DFT results

According to DFT-PBEsol, HfMoN2 [#187] ((11-20) in-plane biaxial strain of +0.5%) has a unit cell dimension a of 2.987 angstrom, a c-axis lattice parameter of 5.538 angstrom, a ρ of 11.79 g/cm^3, a mean nearest-neighbour distance of 2.181 angstrom, a minimum distance from Hf to its nearest neighbors of 2.258 angstrom and a maximum distance from Hf to its first-shell neighbors of 2.262 angstrom. According to DFT-PBEsol, TaPbSe2 [P-6m2] (at 4 GPa) has a cell volume per atom of 22.5 Å³ per atom. Measurements on TaPbSe2 (P-6m2) at ambient pressure find a volume of 23.96 Å³/atom (diffraction). At the PET-OMAD-S (machine-learned potential) level, InGa3Al3Sb7 [Cm] shows a bulk elastic modulus of 48 GPa. According to PBE+D3(BJ), ordered W0.5Mo0.5Se2 [#59] ((010) in-plane biaxial strain of +0.5%) has a cell volume per atom of 20.0 Å³ per atom. According to MACE-MPA-0 (machine-learned potential), Ni4Sb3S5 [R3] has a Voigt–Reuss–Hill shear modulus of 45.40 GPa, a Young's modulus E in the Hill approximation of 117.0 GPa, an elastic stiffness coefficient c11 of 138.6 GPa, an elastic stiffness coefficient c12 of 56.25 GPa, an elastic stiffness coefficient c13 of 70.71 GPa and an elastic stiffness coefficient c33 of 165.0 GPa. According to DFT-PBE, AlB2-type holmium diboride ((0001) in-plane biaxial strain of +2%) has a cell volume per atom of 12.2 Å³ per atom. Experimentally, unstrained HoB2 (P6/mmm) has a volume of 11.85 Å³/atom (diffraction). According to hybrid DFT (HSE06), an isolated sheet of TiSn2S4Se2 has a calculated band gap of 1.04 eV. According to DFT-PBEsol, NaLi2F3 [P2/m] (-0.5% biaxial strain in the (010) plane) (remark: doubtful) has a hole effective mass mh* harmonically averaged over directions of 2.507 m0. At the DFT-PBE level, ordered Cs0.5Na0.5Cl [#166] shows a lowest ω_opt(Γ) (< 0 if imaginary) of 67.84 cm-1 and a mean clamped-ion dielectric constant of 2.511. At the PET-MAD-S 1.6+D3(BJ) (machine-learned potential) level, lanthanum niobate [#88] ((001) in-plane biaxial strain of +1.5%) shows a lowest ω_opt(Γ) (< 0 if imaginary) of 87.82 cm-1. According to MEAM (force field), MnCo7 [Cmm2] has a cell volume per atom of 11.1 Å³ per atom. According to WC, cubic barium titanate [#221] ((001) in-plane biaxial strain of -2%) has an E_strain of 12.25 meV per atom and a direction-averaged in-plane stress σip (positive for tension) of -8.063 GPa.